Calculated properties

Formula, Symmetry, Case, Theory, Remark, Volume [Å³/atom], experimental value
rhombohedral VBiCl₆, "R3̄, No. 148", +1% uniaxial strain along [0001], PBEsol, -, 24.2, -
orthorhombic V₂HgO₆, "Amm2, No. 38", -, PBEsol, -, 17.8, "V2HgO6 (Pbca): volume = 11.69 Å³/atom (293 K, diffraction)"
tetragonal Co₈Fe, "I4/mmm, No. 139", +2% uniaxial strain along [110], EAM (force field), -, 11.2, -
Ga4Al4TeSe7, P3m1, -1.5% biaxial strain in the (0001) plane, rev-vdW-DF2, -, 25.1, -
tetragonal Pt₂Ag₇, "I4/mmm, No. 139", -, r2SCAN, -, 16.7, -
monoclinic ScNa₂SbSe₄, "P2/m, No. 10", -, PET-OMat-S (machine-learned potential), -, 25.0, -
rhombohedral Zr₃NO, "R3̄, No. 148", -, SevenNet-0 (machine-learned potential), -, 14.6, -
hexagonal InV₂N, "P6₃/mmc, No. 194", -, PBEsol, -, 12.8, -
rhombohedral ZnCo₂RhSc₄, "R3̄m, No. 166", -, PBEsol, -, 15.8, -
Cr5Al2CN2, R-3m, no spin, r2SCAN, -, 10.4, -
rhombohedral AlSb, "R3̄m, No. 166", at 6 GPa, r2SCAN, -, 20.8, AlSb (F-43m) at ambient pressure: volume = 28.86 Å³/atom (diffraction)
1T-PtSe₂, -, +0.75% biaxial strain in the (0001) plane, r2SCAN+D3(BJ), -, 20.8, unstrained PtSe2 (P-3m1): volume = 20.18 Å³/atom (diffraction)
triclinic C₁₄H₂₂Cl₂Cu₂N₄O₂, "P1̄, No. 2", at 2 GPa, rVV10, -, 8.5, "C14H22Cl2Cu2N4O2 (P-1) at ambient pressure: volume = 9.98 Å³/atom (293 K, diffraction)"
K3Na2AuO2Te, P-4m2, -2% biaxial strain in the (001) plane, PBEsol, -, 25.6, -
orthorhombic CCl₂F₂, "Fdd2, No. 43", -, rev-vdW-DF2, -, 19.7, -
tetragonal NiTa₇, "I4/mmm, No. 139", -, MS-PBEl, -, 16.9, -
monoclinic Co₂TiTa, "P2₁/m, No. 11", -, r2SCAN, -, 13.6, -
orthorhombic Ge₂SSe, "Pmn2₁, No. 31", -, rev-vdW-DF2, -, 22.2, -
triclinic C₆H₁₂N₂S₄, "P1̄, No. 2", at 2 GPa, LDA, -, 8.8, -
trigonal AgScSe₂, "P3̄m1, No. 164", +1.5% biaxial strain in the (10-10) plane, AM05, -, 21.5, -
C6N6O3, P21, +0.75% biaxial strain in the (001) plane, r2SCAN+D3(BJ), -, 12.9, -
rhombohedral CaGe₂P₂, "R3̄m, No. 166", -0.8% biaxial strain in the (0001) plane, PET-MAD-S 1.6 (machine-learned potential), -, 20.4, -
wurtzite InAs, "P6₃mc, No. 186", -0.8% biaxial strain in the (10-10) plane, SCAN+rVV10, -, 27.8, unstrained InAs (F-43m): volume = 27.79 Å³/atom (diffraction)
cubic Ga₂Co₂₁B₆, "Fm3̄m, No. 225", -, MACE-MPA-0 (machine-learned potential), -, 9.9, -
tetragonal CoTa₈, "I4/mmm, No. 139", -2% biaxial strain in the (001) plane, r2SCAN, -, 16.8, -
trigonal PdCsO₆Br, "P312, No. 149", +2.25% biaxial strain in the (11-20) plane, PET-OMat-S (machine-learned potential), -, 17.6, -
tetragonal NiIr₃Si₂, "P4̄m2, No. 115", -, MACE-MPA-0 (machine-learned potential), -, 14.5, -
CeAu2Si2, I4/mmm, -, r2SCAN, -, 19.1, volume = 18.89 Å³/atom (diffraction)
Ba2Ag2Pd2Sb3, I-4m2, -, vdW-DF2, -, 31.4, -
monoclinic Ge₂H₈NO₂P, "P2₁/c, No. 14", -, rVV10, doubtful: it relaxed to a cell whose proportions differ from the given one's by over 8%, 11.9, -
tetragonal Al₂AuPd, "P4/mmm, No. 123", -, PBEsol, -, 14.9, -
triclinic Al₄SiGeS₁₀, "P1, No. 1", -, PBEsol, -, 23.5, -